Calculations on Ge2HfSi2Ti (space group #5) with DFT-PBE yield a volume per atom of 16 A^3/atom.
Calculations on Br2Cs3H (space group #187) with PET-MAD-S 1.6 (machine-learned potential) yield a volume per atom of 44 A^3/atom.
With CHGNet 0.3.0 (machine-learned potential), we obtain for Cs2F6NaSc (space group #225) a volume per atom of 18 A^3/atom.
With DFT-PBEsol, we obtain for Pb2SnHg2S5 (space group R3m) a volume per atom of 23 A^3/atom.
Experiment gives CoO (Fm-3m) a volume of 9.68 Å³/atom (diffraction). With rigid-ion Morse (force field), we obtain for CoO (space group #119) (remark: doubtful) a volume per atom of 12 A^3/atom.
With DFT-r2SCAN, we obtain for CoRu (space group #65) (remark: doubtful: it relaxed to a cell whose proportions differ from the given one's by over 8%) a volume per atom of 13 A^3/atom.
Calculations on O6Si2Ti (space group #5) (-2% axial strain in the [010] direction) with LAK yield a volume per atom of 14 A^3/atom.
With SevenNet-l3i5 (machine-learned potential), we obtain for AlGaIn2S6 (space group #187) a volume per atom of 22 A^3/atom.